DFT results

Formula; Symmetry; System; Theory; Remark; Result; observed
InGa2Al2As5; Imm2; (010) surface, 4.0 Å film; RPBE; -; E_vac − E_CBM 3.39 eV; -
pyrite-type SiP2; Pa-3; Sb substituting for Si, 1 in 8; PBEsol; -; substitution energy E_sub 1.57 eV; -
α-PbO2-type GeO2; Pbcn; (001) surface, 9.6 Å film; HSE06@PBE; -; ionisation energy 8.93 eV; -
WSSe; P3m1; P substituting for Se (site 2 of 4), 1 in 12; LDA; doubtful: it includes the strain energy of another functional's geometry; substitution energy E_sub 1.26 eV; -
cubic SnOS; No. 198; (001) surface plane, 8.6 Å slab; HSEsol; -; ionisation energy 6.74 eV; -
ZrSb; -; film, in (001) orientation,, ~8 Å thick, outermost Sb replaced by Pb; PBE; -; electron work function 3.81 eV; -
hexagonal Ge5Si; No. 186; -; GFN1-xTB (tight binding); -; computed gap between the highest occupied and lowest unoccupied levels 0.000 eV; -
TlI; Cmcm; sheet, 3 layers; LDA; -; ionisation energy 5.37 eV; TlI (Cmcm): ionisation energy 5.6 eV (p-type)
Zr3Ge3N8; R3; -; PBE; -; "length of lattice vector a 10.04 angstrom; unit cell dimension c 6.603 angstrom"; -
monoclinic VTiTe4; No. 10; -; PBE+D3(BJ); -; average interlayer spacing 6.340 angstrom; -
Mo2SBr2; Cmcm; Cl substituting for Br (2-fold site), 1 in 12; HSE06@PBE; -; "computed maximum gap around the Fermi energy 1.825 eV; computed gap between the highest occupied and lowest unoccupied levels 1.825 eV"; Mo2SBr2 (Cmcm): band gap 1.64 eV (single crystal, direct, freshly cleaved bulk crystal surface, p-type, scanning tunneling spectroscopy)
L11 PdPt; No. 166; Cu_Pt, 1 out of 16; PBE; -; substitution energy E_sub -0.09 eV; -
monoclinic MoW3S5Se3; No. 8; As_Se (site 1 of 3), 1 out of 6; PBE+D3(BJ); -; substitution energy E_sub 1.46 eV; -
half-Heusler zirconium nickel tin; No. 216; (110) surface plane, 6.4 Å slab; PBEsol; -; electron work function 4.17 eV; -
wurtzite indium phosphide; -; (10-10) surface plane, 14.6 Å slab; HSE06@PBE; -; computed bandgap energy 1.43 eV; InP (P63mc): band gap 1.42 eV (nanostructure, 300 K, photoluminescence)
Ge3N4; I-43d; neutral N vacancy, 28-atom cell, N-rich; PBEsol; -; formation energy E_f 2.73 eV; -
orthorhombic TaTiS2; No. 44; (100) surface plane, 4.9 Å slab; PBE; -; "avg. NN distance rNN 2.464 angstrom; z_max − z_min of the slab's atomic positions 3.711 angstrom; shortest nearest-neighbor distance 2.417 angstrom"; -
orthorhombic Cd2Mg2STe3; No. 25; -; r2SCAN; -; "length of lattice vector a 4.494 angstrom; cell parameter along the b axis 9.002 angstrom; unit cell dimension c 6.233 angstrom"; -
NiTi2; Fm-3m; neutral Ni-on-Ti antisite, 24-atom cell; PBE; -; electronic density of states near the Fermi level (within about 0.4 eV) 1.476 states/eV per atom; -
hexagonal graphite (carbon); -; atomically thin sheet, 1-layer; vdW-DF2; -; electron work function 4.51 eV; C (graphene, P63/mmc): work function 4.6 eV (monolayer)
PtSe2; -; neutral Se vacancy in a sheet, 36-atom cell; GFN1-xTB (tight binding); -; "computed maximum gap around the Fermi energy 0.665 eV; computed gap between the highest occupied and lowest unoccupied levels 0.665 eV"; -
CsCl-type cesium bromide; -; -; PBEsol; -; "length of lattice vector a 4.242 angstrom; theoretical density 4.631 g/cc; avg. NN distance rNN 3.673 angstrom; mean Br–neighbor distance (8 nearest neighbors) 3.673 angstrom"; a = 4.286 Å (CsCl type, 298 K), density 4.43 g/cm³ (initial density of shock specimen)
bismuth-I; -; (11-20) surface plane, 6.9 Å slab; PBE; -; E_vac − E_CBM 4.27 eV; -
Li2AgGe; Fm-3m; -; PBEsol; -; atomic volume 14.7 Å³ per atom; Li2AgGe (R-3m): volume 15.20 Å³/atom (150 K, diffraction)
monoclinic WNbTaSi6; No. 3; Ge_Si (next to 1 Nb, 9 Si, 1 Ta and 3 W), 1 out of 24; PBEsol; -; substitution energy E_sub 0.55 eV; -
rhombohedral GeSb2Se4; No. 160; atomically thin sheet, 1-layer; rev-vdW-DF2; doubtful; ionisation energy 5.06 eV; -
wurtzite zinc oxide; No. 186; (10-10) surface plane, 11.4 Å slab; PBE+D4; -; ionisation energy 5.81 eV; ionisation energy 8 eV ((10-10) face)
monoclinic CuPdIr2B2; No. 9; Ir_B[0] (next to 1 Cu, 4 Ir and 2 Pd), supercell of 24 atoms; vdW-DF-cx; -; electronic density of states near the Fermi level (within about 0.4 eV) 0.473 states/eV per atom; -
orthorhombic CuS (copper(II) sulfide); No. 63; (001) surface plane, 21.1 Å slab; LDA; -; electron work function 4.00 eV; -
Ba4HgCdSn2; R-3m; -; PBE; doubtful; "elastic stiffness c44 14.90 GPa; Poisson's ratio from the Hill-averaged bulk and shear moduli 0.235; longitudinal sound velocity vl (polycrystalline) 2.782 km s⁻¹; speed of sound (shear waves, polycrystal) 1.637 km s⁻¹; Debye temperature from elastic wave velocities 160.4 K"; -
monoclinic GaTaAs; No. 5; (001) surface plane, 11.3 Å slab; PBEsol; -; electron work function 4.18 eV; -
Ta2Si; I4/mcm; (101) surface, 9.8 Å film; PBE; -; electron work function 3.99 eV; -